ZrW₃Si₂Ge₂ (space group Pmm2) by optB88-vdW -> electronic density of states near the Fermi level (within about 0.2 eV) 0.453 states/eV per atom
GaB₃N₂P₂ (space group Imm2) by MACE-MPA-0+D3(BJ) (machine-learned potential) (remark: doubtful: it relaxed to a cell whose proportions differ from the given one's by over 8%) -> lowest ω_opt(Γ) (< 0 if imaginary) 34.05 1/cm
GaTe (gallium telluride), 2D sheet by rev-vdW-DF2 -> orientationally averaged effective hole mass (harmonic average) 1.962 m_e
ordered Hf₀.₅Ti₀.₅O₂ (space group P4/mmm) by HSE03 -> calculated bandgap energy 2.41 eV; vs observed: Hf0.5Ti0.5O2 (orthorhombic, Pbcn): optical gap 3.42 eV (nanostructure, nanocrystalline sputtered film, allowed indirect transition, optical transmission)
ordered Mo₀.₅W₀.₅S₂ (space group P6̄m2), biaxially strained by -1% in the (0001) plane by LDA (VWN) -> calculated Eg^dir 1.671 eV; vs observed: unstrained Mo0.5W0.5S2 (alloy, P63/mmc): smallest direct gap 1.92 eV (80 K, reflectance)
In₅Ga₂N₇ (space group R3m) by PET-OMat-S (machine-learned potential) -> formation energy per atom -0.06 eV atom⁻¹
Ag₅Ge₂ (space group R3̄m), biaxially strained by -1% in the (101̄0) plane by DFT-PBEsol -> mean atomic volume 17.7 A^3/atom
Sc₄HfZrO₁₀ (space group Amm2), biaxially strained by -1.5% in the (001) plane by MACE-MPA-0+D3(BJ) (machine-learned potential) -> mean atomic volume 13.4 A^3/atom
WSSe (space group P6̄m2) by DFT (LDA) -> calculated bandgap energy 0.27 eV; vs observed: WSSe (P3m1): optical gap 1.9 eV (film, 1 layer, 0 K, photoluminescence)
Pb3HfTi2O9 (space group Cmmm) by SCAN -> calculated Eg^dir 2.524 eV
Ag2In2SeTe3 (space group Pm), Pm order with 50% unlike pairs by DFT-PBEsol -> formation energy per atom -0.20 eV atom⁻¹
B1 barium telluride by DFT-r2SCAN -> bulk modulus K 31 GPa; vs observed: bulk modulus 29.4 GPa
MgZnNF (space group P6̄m2), biaxially strained by -3% in the (0001) plane by DFT-PBE -> calculated bandgap energy 0.00 eV
Pb2HfSnO6 (space group P4/mmm) by DFT-PBE -> calculated Eg^dir 2.528 eV
LiCuO (space group Cmme) by DFT-PBE -> Debye temperature derived from elastic moduli 235.9 K
Sr₂BN₂Br (space group R3̄m) by DFT-PBEsol -> mean atomic volume 21.2 A^3/atom